LDA gives MnHgTe2 [P-4m2] (under biaxial strain of -0.75% in the (001) plane) a volume of 30.8 Å3/atom.
PET-MAD-S 1.6 (machine-learned potential) gives HfSiC2 [P3m1] a G_Hill of 84.38 GPa, a Young's modulus E in the Hill approximation of 217.0 GPa, a C11 of 308.7 GPa, a C12 of 93.32 GPa, a C13 of 85.50 GPa and a C33 of 379.1 GPa.
LDA gives HgCd2F6 [Immm] (+2% (100) biaxial strain, out-of-plane dimension fixed) (remark: doubtful) a hole effective mass (harmonic mean over directions) of 5.428 mₑ and a strain energy Es of 7.894 meV/atom.
PBEsol gives ordered Mg0.5Cd0.5ScV [Cmmm] (under biaxial strain of +0.8% in the (001) plane) an electronic DOS in a window of about ±0.2 eV centered on the Fermi energy of 0.655 states/eV per atom, a strain energy Es of 0.429 meV/atom and a half-trace of the in-plane stress tensor (compression negative) of 0.568 GPa.
PBE predicts that Cu3Pd7 [C2] has a volume of 14.5 Å3/atom.
PBEsol gives TiO2-II [Pbcn] (-1% uniaxial strain along [001]) a volume of 10.1 Å3/atom. In experiments on unstrained TiO2 (P42/mnm), the volume is 10.38 Å³/atom (diffraction).
PBE+D3(BJ) predicts that SiS2 [Pa-3] has a volume of 15.3 Å3/atom. Experiment gives SiS2 (I-42d) a volume of 21.34 Å³/atom (diffraction).
PBEsol gives Ba2CaTi3O9 [Cmmm] (+3.6% shear strain between [001] and [100]) a computed bandgap energy of 1.73 eV.